Computed values

tetragonal InHg2LiSe2S2 [P-4, #81], +2% biaxial strain in the (001) plane, other dimensions held; DFT (r2SCAN); computed Eg^dir 0.952 eV
orthorhombic strontium magnesium oxide SrMgO2 [Cmcm, #63]; RS-DDH; computed E_gap 6.3 eV
CsRbIn2Br4 [P1]; HSEsol (remark: doubtful: it includes the strain energy of another functional's geometry); E − E(C2 order, 100% unlike pairs) -3.078 meV/atom
orthorhombic barium praseodymium aluminum oxide BaPrAlO4 [Cmcm, #63]; PBEsol+SOC; max. atomic spin moment ms 1.861 Bohr magnetons; maximum absolute local orbital moment 1.432 Bohr magnetons; relative energy E_rel (reference: I4mm ordering) 19.25 meV/atom
orthorhombic intermetallic CuCo5 [Cmmm, #65]; DFT (LDA); electronic density of states near the Fermi level (within about 0.2 eV) 1.118 states/eV per atom; degree of spin polarisation around EF -70.35 %; max. atomic spin moment ms 1.618 Bohr magnetons
tetragonal neptunium cobalt silicide NpCo2Si2 [I4/mmm, #139]; PET-OMat-S (machine-learned potential); average volume per atom 15 Å³/atom
tetragonal intermetallic Sc3CoPt2 [P4/mmm, #123]; DFT-PBEsol; average volume per atom 16 Å³/atom
tetragonal ordered GaTe0.5S0.5 [P4/mmm, #123]; MACE-MPA-0 (machine-learned potential); lowest optical-branch frequency at the BZ center (negative for an imaginary mode) -145.5 1/cm
tetragonal intermetallic Mo2Al3 [I4/mmm, #139], -2.4% biaxial strain in the (001) plane; OFR2; electronic density of states near the Fermi level (within about 0.2 eV) 0.592 states/eV per atom; average in-plane stress (tensile positive) -5.133 GPa
ScRh4Al3 [R-3m], on the lattice of ScRh4Ga3; DFT (r2SCAN); avg. NN distance rNN 2.563 Å; average distance from the Al site to its first coordination shell 2.768 Å
BaOsF6 [R-3m]; PBEsol+SOC; max. atomic spin moment ms 1.120 Bohr magnetons; maximum absolute local orbital moment 0.426 Bohr magnetons
Be2Si [Fm-3m]; HSEsol; computed E_gap 0.0 eV
C14H24Ge2 [C2/m]; DFT (LDA) (remark: doubtful); direction-averaged hole mass mh (harmonic mean) 7.135 m_0
Fe5PtNi6 [Immm]; TM; net spin moment 1.5 μB per atom
tetragonal intermetallic Cu5Zn4Tl [P4/mmm, #123]; DFT-PBEsol (remark: without LO-TO splitting); highest Γ-point phonon frequency 204 1/cm
monoclinic Pt2HfSe5Te [Cm, #8]; rev-vdW-DF2; ΔHf -0.6 eV per atom
trigonal intermetallic Ir7Ni2 [P-31m, #162]; r2SCAN+rVV10; electronic density of states near the Fermi level (within about 0.2 eV) 1.155 states/eV per atom
triclinic barium strontium yttrium oxide BaSrY2O5 [P-1, #2], P-1 order with 100% unlike pairs; TM (remark: doubtful: it includes the strain energy of another functional's geometry); relative energy E_rel (reference: Cm ordering) -3.903 meV/atom
orthorhombic calcium gadolinium selenide CaGd3Se4 [Cmmm, #65]; hybrid DFT (HSE06) (remark: not the ground state); ΔHf -2.0 eV per atom
rhombohedral calcium indium barium chloride CaIn2BaCl6 [R3, #146]; AM05; direction-averaged hole mass mh (harmonic mean) 3.008 m_0
hexagonal sodium niobium sulfide NaNbS2 [P-6m2, #187]; MS2; average volume per atom 18 Å³/atom; vs experimental value: NaNbS2 (P63/mmc): volume = 17.81 Å³/atom (diffraction)
trigonal tantalum titanium tungsten carbide Ta3TiW2C3 [P3m1, #156]; DFT (r2SCAN); ΔHf -0.5 eV per atom
monoclinic C8H32B6CrO2 [P2_1/c, #14], at 3 GPa; rVV10 (remark: not the ground state; doubtful: the cell isn't fully relaxed); net spin moment 0.0 μB per atom
1T-SiTe2 [P-3m1, #164]; DFT (LDA); electronic density of states near the Fermi level (within about 0.2 eV) 0.493 states/eV per atom; average Fermi velocity 5.205 10⁵ m/s
rhombohedral strontium aluminum zirconium oxide SrAl2ZrO6 [R32, #155], on the lattice of BaAl2ZrO6; DFT (r2SCAN); average electron effective mass 1.81 m_0
rhombohedral Xe [R-3m, #166], at 4 GPa; optB88-vdW; average volume per atom 42 Å³/atom
cubic intermetallic CaLaAl4 [F-43m, #216]; mBEEF; ΔHf -0.4 eV per atom
tetragonal tin indium oxide SnInO4 [I-4m2, #119]; DFT (r2SCAN); average volume per atom 14 Å³/atom
cubic intermetallic UFe2In [Fm-3m, #225]; r2SCAN+SOC (remark: doubtful); net spin moment 0.4 μB per atom
γ′-AlNi3 [Pm-3m, #221]; DFT-PBEsol; a-axis length 3.520 Å; crystal density 7.732 g/cc; avg. NN distance rNN 2.489 Å; vs experimental value: a = 3.568 Å, density = 7.5 g/cm³
hexagonal MoP, -1% biaxial strain in the (11-20) plane; hybrid DFT (HSE06); electronic density of states near the Fermi level (within about 0.2 eV) 0.291 states/eV per atom; average Fermi velocity 7.815 10⁵ m/s; total energy per atom referenced to zero strain 4.822 meV/atom; average in-plane stress (tensile positive) -5.475 GPa
orthorhombic palladium platinum nickel boride PdPtNi4B2 [Amm2, #38], +0.8% biaxial strain in the (001) plane; DFT (r2SCAN); average volume per atom 10 Å³/atom